Computed values

We ran MS1 on silver hydrogen fluoride (space group P63/mmc) (remark: doubtful) and found that its hole effective mass (harmonic mean over directions) is 5.726 m₀.
We ran PBEsol on Zr2Ti2IrCu (space group P4/mmm) and found that its near-Fermi-level density of states (DOS, window half-width ≈ 0.2 eV) is 0.587 states/eV per atom.
We ran PBEsol on CuLi3I4 (space group Amm2) and found that its V/N is 30.0 Å^3/atom.
We ran SevenNet-0 (machine-learned potential) on Co2AgS4 (space group Fd-3m) and found that its enthalpy of formation is -0.35 eV atom⁻¹.
We ran PET-OMat-S (machine-learned potential) on WCo2 (space group Fd-3m) and found that its Hill-averaged shear modulus GH is 119.7 GPa, its modulus of elasticity (Hill average) is 306.5 GPa, its C11 is 380.0 GPa, its C12 is 158.4 GPa, its C44 is 126.0 GPa and its polycrystalline Poisson's ratio ν (Hill average) is 0.280.
We ran r2SCAN+rVV10 on NbSc2SbO8 (space group Cmmm) (at the lattice parameters of Sc2BiSbO8) and found that its hole effective mass (harmonic mean over directions) is 1.951 m₀.
When Ca3Ga2O6 (space group I4/mmm) is calculated with PET-OMat-S (machine-learned potential), the V/N is 12.7 Å^3/atom.
We ran MACE-MPA-0 (machine-learned potential) on Zn3Mg2Te2O3 (space group P1) (remark: without LO-TO splitting) and found that its maximum zone-center phonon frequency (no LO-TO splitting) is 448 cm^-1.
We ran PBEsol on L12 Pd3Ti (space group Pm-3m) (ε_biax = -3% in the (111) plane) and found that its V/N is 13.9 Å^3/atom. In experiments on unstrained Pd3Ti (Pm-3m), the volume is 13.94 Å³/atom (diffraction).
When FePt (space group R-3m) is calculated with PBEsol, the magnetic moment per atom is 1.55 μB/atom. Measurements on FePt (P4/mmm) find a saturation moment per atom of 1.7 μB (magnetization).
When Cd3MgSe4 (space group R3m) is calculated with TASK, the conduction-band effective mass is 0.18 m₀.
We ran HSE06+D3 on C10H15N3O8 (space group P1) (at 4 GPa) (remark: doubtful) and found that its hole effective mass (harmonic mean over directions) is 4.178 m₀.
When LiLuS2 (space group R-3m) is calculated with r²SCAN, the V/N is 19.4 Å^3/atom.
When yttrium borate (space group R-3c) is calculated with PBEsol, the bulk modulus B is 146 GPa. In the lab, YBO3 (monoclinic pseudo-vaterite, C2/c) shows a bulk modulus of 164 GPa (high-pressure powder XRD).
When NbFeBiSrO6 (space group R3) (ε_biax = -1.5% in the (0001) plane) is calculated with rSCAN, the magnetic moment per atom is 0.40 μB/atom.
When Ag5ScAs (space group P4/mmm) ((001)-plane biaxial strain: +2%, cell clamped out of plane) is calculated with r²SCAN, the near-Fermi-level density of states (DOS, window half-width ≈ 0.2 eV) is 0.502 states/eV per atom, the E(ε) − E(0) is 7.998 meV per atom and the half-trace of the in-plane stress tensor (compression negative) is 3.161 GPa.
We ran r²SCAN on TaW6Ru (space group P4/mmm) and found that its V/N is 15.9 Å^3/atom.
When TiWCo9Cu (space group R3m) (-0.75% uniaxial strain along [1-100]) is calculated with PBEsol, the magnetic moment per atom is 0.75 μB/atom.
When In2B3N5 (space group I-4m2) (at 4 GPa) is calculated with LAK, the theoretical minimum direct band gap is 1.101 eV.
We ran PET-OMat-S (machine-learned potential) on Ti3HfCN3 (space group P4/mmm) and found that its bulk modulus B is 252 GPa.
We ran r²SCAN on Cu9NTe3 (space group Pm-3m) and found that its V/N is 15.8 Å^3/atom.
We ran rev-vdW-DF2 on Au2Ca2STeF2 (space group P4mm) and found that its lowest optical-branch frequency at the BZ center (negative for an imaginary mode) is -84.87 cm^-1.
We ran r2SCAN+D3(BJ) on CuNCO (space group P21/m) ((001)-plane biaxial strain: +1.5%, cell clamped out of plane) and found that its hole effective mass (harmonic mean over directions) is 1.664 m₀.
We ran LDA on Ta2Si2CGe3 (space group Cmm2) and found that its near-Fermi-level density of states (DOS, window half-width ≈ 0.2 eV) is 0.600 states/eV per atom.
We ran PET-OMAD-S (machine-learned potential) on antimony arsenide (space group C2/c) (remark: doubtful: it includes the strain energy of another functional's geometry) and found that its total-energy difference E − E(ordered Imm2) is 32.79 meV per atom.
When CuGeSiP3 (space group Cm) (Cm order with 57% unlike pairs) is calculated with HSE06, the theoretical band-gap energy is 0.00 eV.
We ran r²SCAN on CaSbAsO6 (space group P-31m) (remark: doubtful: two programs disagree under PBEsol) and found that its hole effective mass (harmonic mean over directions) is 4.064 m₀.
We ran HSE06+D3 on C4H16Cl6N2Pt (space group Immm) (at 8 GPa) and found that its theoretical minimum direct band gap is 3.272 eV.
We ran LAK on magnesium scandium selenide (space group I-4) and found that its enthalpy of formation is -1.55 eV atom⁻¹.
We ran HSE06 on gallium monoxide (space group Imm2) and found that its theoretical minimum direct band gap is 2.697 eV, its Hill-averaged shear modulus GH is 44.22 GPa, its modulus of elasticity (Hill average) is 113.7 GPa, its polycrystalline Poisson's ratio ν (Hill average) is 0.285, its polycrystalline longitudinal elastic wave velocity vl is 5.663 km s⁻¹ and its polycrystalline transverse sound velocity is 3.106 km s⁻¹.
We ran MACE-MPA-0 (machine-learned potential) on Y4CaBaO8 (space group F-43m) and found that its polycrystalline longitudinal elastic wave velocity vl is 5.898 km s⁻¹, its polycrystalline transverse sound velocity is 2.908 km s⁻¹ and its θD from the mean sound velocity is 376.8 K.
We ran PET-OMat-S (machine-learned potential) on Co3GaAl2In (space group C2/m) (-1.5% biaxial strain in the (001) plane) and found that its V/N is 14.0 Å^3/atom.